Calculations on Y<sub>4</sub>C<sub>3</sub> in R-3m, rhombohedral (at a pressure of 4 GPa) with PBEsol yield an electronic density of states near the Fermi level (within about 0.2 eV) of 0.579 states/eV per atom.
Calculations on MnFe<sub>2</sub>Al in P4/mmm, tetragonal with LDA yield a lowest optical-branch frequency at the BZ center (negative for an imaginary mode) of 197.6 1/cm.
In experiments on CdP2 (P43212) at ambient pressure, the band gap is 2.02 eV (single crystal, 293 K). With HSE06, we obtain for orthorhombic CdP<sub>2</sub> (at a pressure of 3 GPa) a theoretical minimum direct band gap of 2.539 eV and a directionally averaged hole effective mass (harmonic mean) of 0.542 m_0.
Calculations on Co2C in Pnnm (-0.8% uniaxial strain along [001]) with SevenNet-l3i5 (machine-learned potential) yield a total energy per atom referenced to zero strain of 0.328 meV per atom and a uniaxial normal stress (compression negative) of -1.434 GPa.
With LDA, we obtain for Fe<sub>5</sub>GaSn<sub>2</sub> in I4/mmm, tetragonal (remark: doubtful: it relaxed to a cell whose proportions differ from the given one's by over 8%) a second-order elastic constant C<sub>13</sub> of 167.3 GPa, a second-order elastic constant C<sub>33</sub> of 301.2 GPa, a second-order elastic constant C<sub>44</sub> of 131.0 GPa, a maximum site-projected spin moment of 2.466 μ_B, a MAE (positive for easy axis) of -0.022 meV per atom and a MAE density (easy axis if positive) of -0.281 MJ/m³.
Calculations on Ru2AgCu3 in Amm2 with PBEsol yield a bulk modulus B of 199 GPa.
Calculations on C<sub>38</sub>H<sub>22</sub> in P2<sub>1</sub>/c, monoclinic with TASK yield a directionally averaged hole effective mass (harmonic mean) of 3.505 m_0.
Calculations on TiRh<sub>5</sub>Ni<sub>2</sub> in I4/mmm, tetragonal with PET-OMat-S (machine-learned potential) yield a ΔH<sub>f</sub> of -0.28 eV atom⁻¹.
Calculations on V6SnPb in Pm-3 with SevenNet-0 (machine-learned potential) yield a lowest optical-branch frequency at the BZ center (negative for an imaginary mode) of 66.59 1/cm.
With PET-OMat-S (machine-learned potential), we obtain for Ti<sub>3</sub>MoAl<sub>2</sub> in P4/mmm, tetragonal a lowest optical-branch frequency at the BZ center (negative for an imaginary mode) of 127.6 1/cm.
Calculations on Sr2MgTe3 in P-3m1 (P3m1 order with 17% unlike pairs) with r2SCAN yield a ΔH<sub>f</sub> of -1.64 eV atom⁻¹.
Calculations on MnNi5Ga6 in Immm (-2% biaxial strain in the (001) plane) with PBEsol (remark: not the ground state) yield a magnetization M of 0.12 μB per atom.